TiSSe in Pnma by GGA-PBEsol => calculated electronic band gap 0.00 eV
BaMg2SeS2 in Immm, uniaxial [001] strain of +3%, laterally clamped by HISS => calculated electronic band gap 3.09 eV
CaSF6 in C2 by LMBJ => calculated electronic band gap 6.78 eV
CdZn4O5 in R3m by DD-r²SCANH => calculated electronic band gap 2.22 eV
MgCN2 in Pnma, at 3 gigapascals by HSE => calculated electronic band gap 5.74 eV
In5P3As2 in Cm, at 2 GPa by HSE => calculated electronic band gap 1.17 eV [measured: In5P3As2 (alloy, F-43m): band gap 0.93 eV (film, 4 K, photoluminescence)]
YScNb2O8 in P2 by DD-r²SCANH => calculated electronic band gap 5.98 eV
Al2Ga2P2AsSb in Pmm2 by HSE => calculated electronic band gap 1.24 eV
WMoRu2 in Pmmm, with the lattice vectors of WMoPt2 by HSEsol => calculated electronic band gap 0.00 eV
TiS2 in C2/m, with the lattice vectors of ZrS2 by evGW0@r²SCAN => calculated electronic band gap 1.35 eV [measured: unstrained TiS2 (1T, P-3m1): band gap 0.17 eV]
Cu2MnSiSe4 in I-42m, biaxially strained by +1.6% in the (001) plane by HSE => calculated electronic band gap 1.74 eV
LaAg2Si2 in Fmmm by mBEEF => calculated electronic band gap 0.00 eV
IrCoNi2Si2 in P4mm by r²SCAN+SOC => calculated electronic band gap 0.00 eV
LaInTe2 in R3m, under uniaxial strain of +2% in the [11-20] direction by SCAN0 => calculated electronic band gap 1.80 eV
Ag2YInI6 in R3 by GGA-PBEsol => calculated electronic band gap 1.65 eV
W2TiB2 in P4/mbm by LAK => calculated electronic band gap 0.00 eV
2H-MoTe2, biaxially strained by +1% in the (0001) plane by HSE => calculated electronic band gap 1.15 eV [measured: unstrained MoTe2 (P63/mmc): band gap 1.0 eV (single crystal, resistivity versus temperature)]
CaGeS2 in Pm, with the lattice vectors of CaGeSe2 by evGW0@PBEsol => calculated electronic band gap 1.38 eV
CdRh2Zn in Fm-3m by mBEEF => calculated electronic band gap 0.00 eV
HfCuSi2 in P4/nmm, biaxially strained by -2.4% in the (001) plane by optB88-vdW => calculated electronic band gap 0.00 eV
CClF3 in Cmc21, at 8 gigapascals by DD-r²SCANH => calculated electronic band gap 11.45 eV
BaCuGa3 in I4mm, on the lattice of BaCuSn3 by GGA-PBEsol => calculated electronic band gap 0.00 eV
Nb3VCN2 in Immm by r²SCAN => calculated electronic band gap 0.00 eV
Cu2HgSnS4 in I-42m, -1.6% uniaxial strain along [100] by TPSSh => calculated electronic band gap 0.42 eV [measured: unstrained Cu2HgSnS4 (I-42m): band gap 0.83 eV (powder, UV/Vis/NIR diffuse reflectance)]